DFT-PBE run on iron dichloride (P4₂/mnm), -2.4% biaxial strain in the (001) plane (remark: not the ground state) finished: lattice strain Δd/d0 of the (001) planes = 2.267 %
DFT-PBE run on WMoSe₄, nanosheet finished: conduction band minimum below the vacuum level = 3.74 eV
rigid-ion Morse (force field) run on MgZnO₂ (Cm), -1% uniaxial strain along [100] finished: strain energy = 0.291 meV per atom, uniaxial normal stress (compression negative) = -0.799 GPa
r2SCAN+D4 run on Ag₂InGaTe₄ (Ama2) (remark: doubtful: it includes the strain energy of another functional's geometry) finished: ΔHf = -0.26 eV per atom
DFT-r2SCAN run on InScAl2N4 (P3m1), on the lattice of InGaAl2N4 finished: mh* (harmonic average over directions) = 0.788 m0
PBEsol+D3 run on InS, sheet, +6% biaxial strain in its plane finished: calculated smallest valence-to-conduction band gap at the same k-point = 1.124 eV
PET-OMat-S+D3(BJ) (machine-learned potential) run on CaH2 (Fm-3m), at 3 GPa finished: average volume per atom = 12.1 A^3/atom [measured: CaH2 (Pnma) at ambient pressure: volume = 12.25 Å³/atom (150 K, diffraction)]
WC run on SnGeBi₄Te₈, nanosheet finished: conduction band minimum below the vacuum level = 4.33 eV
MACE-MPA-0 (machine-learned potential) run on GST-124 (I4̄m2) finished: average volume per atom = 32.1 A^3/atom
DFT-PBEsol run on TiAl₂ (Cmmm), -3.6% biaxial strain in the (001) plane finished: average volume per atom = 14.9 A^3/atom [measured: unstrained TiAl2 (Cmmm): volume = 16.09 Å³/atom (diffraction)]
MACE-MPA-0 (machine-learned potential) run on HfVCN (R3m) (remark: without LO-TO splitting) finished: highest optical phonon frequency at Γ = 559 cm-1
SevenNet-l3i5 (machine-learned potential) run on InB₄Sb₅ (Cm) finished: average volume per atom = 20.9 A^3/atom
DFT-PBEsol run on Cd₂SSe (P3m1), +1.5% biaxial strain in the (11-20) plane finished: unit-cell parameter a = 4.246 Å, lattice parameter c = 6.986 Å, ρ_calc = 5.194 g/cm^3, mean NN distance = 2.566 Å, minimum distance from S to its nearest neighbors = 2.542 Å, longest S bond length in the first coordination shell = 2.568 Å
DFT-PBEsol run on Ga₃PAs₂ (P3m1) finished: average volume per atom = 21.8 A^3/atom
rVV10 run on HfSTe (P3m1) (remark: doubtful) finished: electronic density of states near the Fermi level (within about 0.2 eV) = 0.161 states/eV per atom
PET-MAD-S 1.6 (machine-learned potential) run on In₄AlN₂Sb₃ (R3m) (remark: without LO-TO splitting) finished: highest optical phonon frequency at Γ = 523 cm-1
GW (G0W0 from PBE) run on Ge₂SSe (P2₁/m), -2.4% uniaxial strain along [100], other dimensions held finished: calculated smallest valence-to-conduction band gap at the same k-point = 1.273 eV [measured: unstrained Ge2SSe (alloy, Pnma): smallest direct gap = 1.38 eV (polarised absorption and photoreflectance)]
DFT-r2SCAN run on Rb4Pd3Ni3S8 (C2), +1% biaxial strain in the (001) plane finished: average volume per atom = 24.0 A^3/atom
DFT-r2SCAN run on BaCdAsF (P4/nmm), +3% uniaxial strain along [001] finished: electron band mass = 0.26 m0
DFT-PBEsol run on PdAuSn₆Bi₂ (P2), -2.4% biaxial strain in the (100) plane finished: longest Pd bond length in the first coordination shell = 2.858 Å, lattice strain Δd/d0 of the (100) planes = 3.204 %
PBE0 run on willemite-II trisilicon tetranitride finished: calculated smallest valence-to-conduction band gap at the same k-point = 6.481 eV [measured: Si3N4 (cubic spinel, Fd-3m): band gap = 4.8 eV (powder, soft X-ray absorption and emission spectroscopy)]
HSE06@PBE run on Na₃AlP₂ (C2/c), -3% biaxial strain in the (001) plane finished: calculated band gap = 2.27 eV
revTPSS run on MnFePd₃Ni₃ (P2/m) finished: magnetic moment = 1.21 μ_B/atom
DFT-PBEsol run on In4GaP3As2 (R3m), +1.2% biaxial strain in the (0001) plane finished: average volume per atom = 25.9 A^3/atom